Computed values

trigonal Zn2SrSb2 (space group P-3m1) was studied in PW91, where its theoretical band gap equals 0.00 eV. As measured, it has a band gap of 0.27 eV (polycrystal, thermal gap from the Seebeck maximum). Within PBE, monoclinic TiZrHfPb3O9 (space group Cm) is found to have a theoretical band gap of 2.79 eV. A freestanding sheet of SnPbCl4 was studied in HSE06@PBE, where its theoretical band gap equals 3.34 eV. The (110) surface of chalcopyrite ZnGeP2 (space group I-42d) (3.9 Å film) was studied in GLLB-SC, where its theoretical band gap equals 2.28 eV. Measurements on bulk ZnGeP2 (chalcopyrite, I-42d) find a band gap of 2.2 eV (0 K, direct). A (11-20) slab of trigonal InAlYN3 (space group P3m1) (9.7 Å film) was studied in r2SCAN0, where its theoretical band gap equals 2.29 eV. Within PBEsol, the (010) surface of Sc4AlN5 (space group Immm) (4.4 Å film) is found to have a theoretical band gap of 0.70 eV. The (0001) surface of α-Al2O3 (space group R-3c) (4.4 Å film) was studied in HSE06@PBE, where its theoretical band gap equals 5.04 eV. Experiment gives bulk Al2O3 (α, R-3c) a band gap of 8.8 eV (direct). Within HSE06, the (110) surface of diamond cubic Si (space group Fd-3m) (7.7 Å film, hydrogen-capped) is found to have a theoretical band gap of 1.87 eV. Experimentally, bulk Si (Fd-3m) has a band gap of 1.1 eV (bulk). A freestanding sheet of rhombohedral C (space group R-3m) (2 layers) was studied in optB86b-vdW, where its theoretical band gap equals 0.00 eV. When C (graphene) is measured, the band gap is 0.5 eV (monolayer, film, epitaxial layer periodically bonded to SiC substrate, grown at 1360 C; not free-standing graphene, angle-resolved photoemission). A freestanding sheet of CrTiBr6 was studied in PBEsol (remark: doubtful: the gap is so narrow that the bands may be crossed or inverted), where its theoretical band gap equals 0.06 eV. Within HSE06, a freestanding sheet of Bi6Te6SeS2 is found to have a theoretical band gap of 1.49 eV. Within r2SCAN, monoclinic NbTa5C6 (space group C2/m) is found to have a theoretical band gap of 0.00 eV.